DFT results

Experiment gives BP (zinc blende, F-43m) a bulk modulus of 173 GPa (elastic measurements). Within rev-vdW-DF2, BP (R3m) is found to have a compression modulus of 69 GPa.
Within MACE-MPA-0 (machine-learned potential), orthorhombic NbWMo₂Ge₈ (Pmmm) is found to have a mean atomic volume of 15.8 Å^3/atom.
Within DFT (PBEsol), tetragonal Sr₂SnTiO₆ (I4/m) (under biaxial strain of -0.5% in the (100) plane) is found to have a static dielectric constant κ of 30.0.
Within PET-MAD-S 1.6+D3(BJ) (machine-learned potential), an isolated sheet of ZrSSe (both in-plane lattice constants changed by -0.8%) is found to have an energy difference ΔE with respect to the unstrained lattice of 1.441 meV/atom and a mean in-plane 2D stress (positive = tensile) of -0.724 N/m.
In experiments on WO3 (P4/ncc), the volume is 13.74 Å³/atom (diffraction). α-WO₃ (P4/ncc) was studied in DFT (PBEsol), where its mean atomic volume equals 13.6 Å^3/atom.
Within revPBE, rhombohedral InGaAl₂O₆ (R3) is found to have an average electron effective mass of 0.32 m₀.
tetragonal GaInB₂N₄ (P4/mmm) was studied in PET-MAD-S 1.6 (machine-learned potential), where its mean atomic volume equals 9.2 Å^3/atom.
Within DFT-LDA, an isolated sheet of PbTiS₃ (remark: doubtful) is found to have an E_vac − E_F of 6.48 eV.